[PET-OMAD-S (machine-learned potential)] TiTa2C3 (Immm): average volume per atom = 10.6 Å^3/atom
[PBE] wurtzite zinc(II) sulfide (P6_3mc), (0001) biaxial strain, ε = -0.8%: average volume per atom = 20.0 Å^3/atom; vs experiment: unstrained ZnS (P63mc): volume 19.81 Å³/atom (diffraction)
[PET-OMAD-S (machine-learned potential)] fluorite-type In2Pt: average volume per atom = 21.6 Å^3/atom; vs experiment: volume 21.48 Å³/atom (diffraction)
[r2SCAN] zinc blende gallium(III) arsenide (F-43m), at a pressure of 3 GPa: average volume per atom = 21.9 Å^3/atom; vs experiment: GaAs (F-43m) at ambient pressure: volume 22.59 Å³/atom (diffraction)
[PBEsol] Heusler Zn2AgAu: average volume per atom = 15.2 Å^3/atom; vs experiment: volume 15.60 Å³/atom (diffraction)
[PET-MAD-S 1.6 (machine-learned potential)] wurtzite zinc(II) oxide (P6_3mc), (0001) biaxial strain, ε = -1.5%: average volume per atom = 11.6 Å^3/atom; vs experiment: unstrained ZnO (P63mc): volume 11.80 Å³/atom (diffraction)
[r2SCAN] CuAl (P-6m2): average volume per atom = 13.3 Å^3/atom; vs experiment: CuAl (C2/m): volume 14.03 Å³/atom (diffraction)
[PET-MAD-S 1.6+D3(BJ) (machine-learned potential)] half-Heusler SnPdTi: average volume per atom = 19.3 Å^3/atom
[r2SCAN+D4] magnesia (Fm-3m): average volume per atom = 9.1 Å^3/atom; vs experiment: volume 9.34 Å³/atom (diffraction)
[PET-OMat-S (machine-learned potential)] ordered Ta0.5Nb0.5N (Pmm2): average volume per atom = 11.0 Å^3/atom
[MEAM (force field)] fcc palladium, at a pressure of 2 GPa: average volume per atom = 14.6 Å^3/atom; vs experiment: Pd (Fm-3m) at ambient pressure: volume 14.71 Å³/atom (diffraction)
[r2SCAN] ordered AlP0.5As0.5 (P-4m2): average volume per atom = 21.6 Å^3/atom
[PET-OMat-S (machine-learned potential)] NiAl (P-6m2): average volume per atom = 12.5 Å^3/atom; vs experiment: NiAl (Pm-3m): volume 11.96 Å³/atom (diffraction)
[r2SCAN] Cu2AgRu (P3m1): average volume per atom = 13.6 Å^3/atom
[PET-OMAD-S (machine-learned potential)] AgY (R-3m): average volume per atom = 23.0 Å^3/atom; vs experiment: AgY (Pm-3m): volume 23.52 Å³/atom (diffraction)
[PBEsol] body-centered cubic tungsten: average volume per atom = 15.7 Å^3/atom; vs experiment: volume 15.85 Å³/atom (diffraction)
[LDA] LuRbS2 (R-3m): average volume per atom = 24.3 Å^3/atom; vs experiment: volume 26.25 Å³/atom (293 K, diffraction)
[PBEsol] rock salt barium selenide (Fm-3m), at a pressure of 4 GPa: average volume per atom = 32.5 Å^3/atom; vs experiment: BaSe (Fm-3m) at ambient pressure: volume 35.94 Å³/atom (diffraction)
[PBEsol] niobium arsenide (I4_1md): average volume per atom = 17.2 Å^3/atom; vs experiment: volume 17.39 Å³/atom (diffraction)
[PBEsol] fcc platinum: average volume per atom = 15.0 Å^3/atom; vs experiment: volume 15.09 Å³/atom (diffraction)
[PET-OMat-S (machine-learned potential)] L12 ScAl3 (Pm-3m), +0.8% biaxial strain in the (111) plane: average volume per atom = 17.5 Å^3/atom
[PBE] B2 RuAl (Pm-3m), -1.5% biaxial strain in the (111) plane: average volume per atom = 13.3 Å^3/atom; vs experiment: unstrained RuAl (Pm-3m): volume 13.39 Å³/atom (diffraction)
[PBE] zinc silicon nitride (R3m), (11-20) biaxial strain, ε = +1.5%: average volume per atom = 11.1 Å^3/atom
[GFN1-xTB (tight binding)] NiSi2 (Fm-3m): average volume per atom = 15.0 Å^3/atom; vs experiment: volume 13.17 Å³/atom (diffraction)
[GFN1-xTB (tight binding)] ordered Si0.5Ge0.5 (Imm2): average volume per atom = 24.3 Å^3/atom
[PBEsol] Heusler InNi2Mg: average volume per atom = 14.2 Å^3/atom
[PBEsol] ZnCaO2 (I4_1/amd): average volume per atom = 11.7 Å^3/atom
[MACE-MPA-0 (machine-learned potential)] MoZrN (P3m1): average volume per atom = 13.9 Å^3/atom
[PBEsol] wurtzite CdS (P63mc), at 2 GPa: average volume per atom = 24.1 Å^3/atom; vs experiment: CdS (P63mc) at ambient pressure: volume 25.12 Å³/atom (diffraction)
[PBE] half-Heusler titanium nickel tin: average volume per atom = 17.5 Å^3/atom; vs experiment: volume 17.47 Å³/atom (diffraction)
[r2SCAN] fcc metallic lithium, (110) biaxial strain, ε = +1.2%: average volume per atom = 21.2 Å^3/atom; vs experiment: unstrained Li (Fm-3m): volume 21.35 Å³/atom (diffraction)
[PBEsol] ordered Mg0.5Cd0.5Se (P3m1): average volume per atom = 27.2 Å^3/atom